| Compound | Space group | System | Theory | Remark | Result | lab value |
|---|---|---|---|---|---|---|
| ZrTi$_{2}$ | #187 | (11$\bar{2}$0)-oriented surface, 11.7 Å thin film | PBEsol | - | surface energy 2.03 J/m² | - |
| alpha-LiAlO$_{2}$ | - | (11$\bar{2}$0)-oriented surface, 5.7 Å thin film | PBEsol+D3(BJ) | - | ionization potential 6.06 eV | - |
| TlIn$_{2}$P$_{3}$ | #156 | (11$\bar{2}$0)-oriented surface, 4.2 Å thin film | PBE | - | ionization potential 5.19 eV | - |
| Co$_{2}$HfSi$_{2}$ | #139 | (100)-oriented surface, 3.7 Å thin film | PBE | - | density of states within about 0.2 eV of the Fermi level 0.826 states/eV per atom | - |
| RbLuOS | #160 | - | PBEsol | - | mean electron mass 0.34 electron masses | - |
| In$_{4}$AlGaP$_{4}$As$_{2}$ | #8 | - | revPBE | - | volume 25.9 Å³ per atom | - |
| TaNbN$_{2}$ | #187 | (11$\bar{2}$0)-oriented surface, 8.9 Å thin film | PET-MAD-S 1.6 (machine-learned potential) | - | surface energy 2.55 J/m² | - |
| Ba2ZrTiO6 | P4/mmm | - | rigid-ion Morse (force field) | - | volume 13.8 Å³ per atom | - |
| Ti$_{3}$Se$_{4}$ | #176 | neutral vacant selenium site (6-fold site), 28-atom host supercell, Ti-rich regime | WC | doubtful: it includes the strain energy of another functional's geometry | defect formation energy 1.60 eV | - |
| hexagonal Ti$_{3}$Sn | - | - | PBEsol | - | volume 17.4 Å³ per atom | - |
| VNbO4 | I-4m2 | (100) surface, 3.9 Å film | PBE | - | net moment 0.33 μB per atom | - |
| TiSSe | #160 | isolated sheet, 2L | PBE+D3(BJ) | - | cleavage energy 0.54 J/m² | - |
| face-centered cubic Pd | - | (001)-oriented surface, 13.8 Å thin film | PBEsol | - | work function 5.14 eV | Pd (fcc, Fm-3m): work function = 5.19 eV (He I UPS) |
| BiSbS3 | C2 | neutral S vacancy (next to 1 Bi and 1 Sb), 30-atom cell | HSE06+D3(BJ) | - | theoretical widest gap near the Fermi level 1.298 eV; theoretical gap between filled and empty levels 1.298 eV | - |
| YScInN3 | I4mm | - | PET-MAD-S 1.6 (machine-learned potential) | - | lowest optical phonon at the zone centre (negative if imaginary) 120.4 cm⁻¹ | - |
| TiCo | #221 | (110)-oriented surface, 10.4 Å thin film | r2SCAN | doubtful: it includes the strain energy of another functional's geometry | surface energy 2.24 J/m² | - |
| Y2ScAlO6 | P-6m2 | - | MACE-MPA-0 (machine-learned potential) | - | lowest optical phonon at the zone centre (negative if imaginary) 100.4 cm⁻¹ | - |
| KAgSb$_{2}$S$_{4}$ | #5 | (100)-oriented surface, 17.1 Å thin film | PET-OMAD-S (machine-learned potential) | - | surface energy 0.07 J/m² | - |
| Zn6TeS2Se3 | C2 | (100) surface, 17.9 Å film | PET-OMat-S (machine-learned potential) | - | surface energy 0.35 J/m² | - |
| Bi2 S1 Sb2 Se1 Te4 | - | neutral tellurium vacancy (site 4 of 4) in a sheet, supercell size: 20 atoms | PBE | - | height between the outermost atoms 7.346 Å; mean outward shift of the defect site's first shell of neighbours -0.076 Å; largest shift of a host atom 0.204 Å | - |
| Mg$_{2}$SSe | #156 | arsenic substituting for sulfur (site 1 of 2), 1 out of 8 | r2SCAN | - | theoretical widest gap near the Fermi level 2.171 eV; theoretical gap between filled and empty levels 0.431 eV | - |
| α-Si$_{3}$N$_{4}$ | - | oxygen substituting for nitrogen (site 4 of 4), 1 out of 16 | PBE | doubtful | net spin moment of the cell 0.435 μB; largest spin moment on one atom 0.015 μB | - |
| ThFe3 | R-3m | - | PET-OMat-S (machine-learned potential) | - | energy of formation -0.03 eV per atom | - |
| CsZnBr$_{3}$ | #194 | - | RPBE | - | elastic constant C33 41.73 GPa; elastic constant C44 3.59 GPa; Poisson's ratio (Hill average) 0.314; longitudinal speed of sound in a polycrystal 2.412 km/s; transverse speed of sound in a polycrystal 1.257 km/s; elastic Debye temperature 127.8 K | - |